cubic ordered Al0.75In0.25As (space group #215) (-1% [110] uniaxial strain) was studied in GGA-PBE, where its V/N equals 24.8 Å3/atom.
Within PET-OMat-S+D3(BJ) (machine-learned potential), trigonal AlN6Sc5 (space group #157) is found to have a V/N of 12.7 Å3/atom.
tetragonal CuMnRbS2 (space group #119) was studied in SevenNet-l3i5 (machine-learned potential), where its V/N equals 22.1 Å3/atom.
MnFeBi (space group P-62m) was studied in r²SCAN, where its V/N equals 18.7 Å3/atom.
Within rigid-ion Morse (force field), Sr2ZrTiO6 (space group Fm-3m) is found to have a V/N of 13.1 Å3/atom.
CuAu-ordered Ga0.5In0.5P was studied in LDA, where its V/N equals 22.2 Å3/atom.
Within PET-OMat-S (machine-learned potential), galena (PbS) is found to have a V/N of 27.0 Å3/atom. Experiment gives it a volume of 25.98 Å³/atom (200 K, diffraction).
tetragonal ordered Hf0.5Ti0.5O2 (space group #113) was studied in GGA-PBE, where its V/N equals 11.7 Å3/atom.
MnFePd6 (space group P4/mmm) was studied in SevenNet-l3i5 (machine-learned potential), where its V/N equals 15.0 Å3/atom.
Within MACE-MPA-0 (machine-learned potential), trigonal ordered Ge0.375Si0.625 (space group #156) is found to have a V/N of 21.6 Å3/atom.
rhombohedral AsPSeTe2 (space group #160) was studied in PBE+D3(BJ), where its V/N equals 24.3 Å3/atom.
RuPd2NiSi4 (space group Pm) was studied in GGA-PBEsol, where its V/N equals 13.5 Å3/atom.
Within GGA-PBEsol, Pd ((110) in-plane biaxial strain of -1%) is found to have a V/N of 14.4 Å3/atom. As measured, unstrained Pd (Fm-3m) has a volume of 14.71 Å³/atom (diffraction).
Within LDA, orthorhombic SiTi (space group #65) ((001) in-plane biaxial strain of +4.5%) is found to have a V/N of 14.5 Å3/atom.
Within GGA-PBE, hexagonal GaTi2 (space group #194) is found to have a V/N of 16.2 Å3/atom. In experiments on GaTi2 (P63/mmc), the volume is 16.15 Å³/atom (diffraction).
quartz-type BO4P (space group #152) ((0001) in-plane biaxial strain of +2%) was studied in GGA-PBEsol, where its V/N equals 10.0 Å3/atom. Measurements on unstrained BO4P (P3121) find a volume of 9.48 Å³/atom (diffraction).